In the lab, Ba3Lu4O9 (R3) shows a band gap of 5.64 eV (powder, diffuse reflectance). According to HSE06, rhombohedral Ba3Lu4O9 in R3, #146 has a calculated least direct gap of 4.99 eV and a calculated band gap with spin-orbit coupling of 4.96 eV. At the r²SCAN level, CaLaFeCrO6 in Pc shows a largest atomic moment of 3.79 μB, a magnetisation of 0.00 T and a lead of parallel spins over the best other order of -38 meV per magnetic atom. At the r²SCAN level, ZnGeTeO6 in P42nm shows a mean surface energy of the equilibrium shape of 1.21 J/m² and a flatness of the equilibrium shape of 1. According to r²SCAN, Bi15Mg32VO72 in P3 has a net magnetic moment of 0.00 μB per atom. At the r²SCAN level, the (110) surface of BaPbBr2F2 in P4mm shows a surface energy of 0.36 J/m². According to r²SCAN, tetragonal BaMn2Sn2 in I4/mmm, #139 has a net magnetic moment of 0.00 μB per atom. At the r²SCAN level, monoclinic Ba2Cu5Si4 in C2/m, #12 shows a formation energy of -0.27 eV per atom. According to r2SCANh, tetragonal Mg7BeGa16Si8As32 in I-42m, #121 has a volume of 22.7 Å³ per atom. At the r²SCAN level, orthorhombic ScNi4P3 in Amm2, #38 shows a formation energy of -0.77 eV per atom. According to PBEsol, tetragonal ZrNiGe2 (101) in P4/nmm, #129 (ISPIN = 1) has a surface energy of 1.71 J/m². At the RPBE level, rock-salt ZrC (100) shows an adsorption energy of whole H2O in RPBE of -0.34 eV. At the r2SCAN+rVV10 level, tetragonal CaRuB in P4/nmm, #129 shows a bulk modulus of 44 GPa. At the r²SCAN level, trigonal Ti3MoIr2 in P-3m1, #164 shows a volume of 14.9 Å³ per atom. At the r2SCAN+rVV10 level, Cd3ZnTe4 in I-42m shows a shear modulus of 16 GPa and a Young's modulus of 42 GPa. At the r²SCAN level, hexagonal SrNi2Pt3 in P6/mmm, #191 shows a net magnetic moment of 0.00 μB per atom. At the the study of a defect (r2SCAN+rVV10, against HSE06's band edges) level, the H interstitial in monoclinic Cu2HgSiTe3S in Cm, #8 shows a defect's formation energy in mid-gap, under the growth that favours it of 1.54 eV. According to r2SCANh, La12BiSb3O28 in C2/m has a net magnetic moment of 0.00 μB per atom. At the r2SCAN+rVV10 level, the (100) surface of Cu2CdSnTe2Se2 in C2 shows a surface energy of 0.39 J/m². According to r²SCAN, orthorhombic Sb4O4Se3 in Amm2, #38 has a formation energy of -0.72 eV per atom. According to HSE06, monoclinic Ba2ZnSi2O7 in C2/c, #15 has a calculated least direct gap of 6.07 eV and a calculated band gap with spin-orbit coupling of 5.92 eV. According to r²SCAN, a neutral S vacancy in Hf2S3 in C2/m has an energy of a vacancy of the most electronegative element of 4.08 eV and a change of the net moment by a vacancy of 0.00 μB. At the r²SCAN level, cubic Nb3Mo (211) in Pm-3n, #223 shows a surface energy of 2.41 J/m². At the r2SCANh level, PbBe15Se8S8 in Fmm2 shows a volume of 16.7 Å³ per atom. According to r2SCAN+rVV10, hexagonal C12F12 in P6_3/m, #176 has a shear modulus of 8 GPa and a Young's modulus of 21 GPa.